Simulation summary

Crystal; Symmetry; System; expt.; Method; Result
CoPt2NiSi2; #160; at 3 GPa; -; r2SCAN; "lattice constant a 4.066 Å; lattice constant c 17.63 Å; density 11.13 g/cm³; mean distance to the nearest neighbour 2.306 Å; shortest distance from Si to its first shell of neighbours 2.224 Å; longest distance from Si to its first shell of neighbours 2.832 Å"
TiAu2; #139; +0.8% biaxial strain in the (001) plane; unstrained TiAu2 (I4/mmm): a = 3.43, c = 8.538 Å (diffraction); PBEsol; "lattice constant a 3.441 Å; lattice constant c 8.404 Å; density 14.75 g/cm³; mean distance to the nearest neighbour 2.788 Å; shortest distance from Ti to its first shell of neighbours 2.802 Å; longest distance from Ti to its first shell of neighbours 2.811 Å"
Nb3WC2; Cm; +1% uniaxial strain along [001]; -; r2SCAN; "lattice constant a 11.12 Å; lattice constant b 3.104 Å; lattice constant c 5.448 Å; density 9.827 g/cm³; mean distance to the nearest neighbour 2.164 Å; shortest distance from C to its first shell of neighbours 2.136 Å"
Si6C4SnGe; #1; -0.5% biaxial strain in the (001) plane; -; r2SCAN; "lattice constant a 3.178 Å; lattice constant b 5.631 Å; lattice constant c 9.259 Å; density 4.149 g/cm³; mean distance to the nearest neighbour 2.000 Å; shortest distance from Sn to its first shell of neighbours 2.472 Å"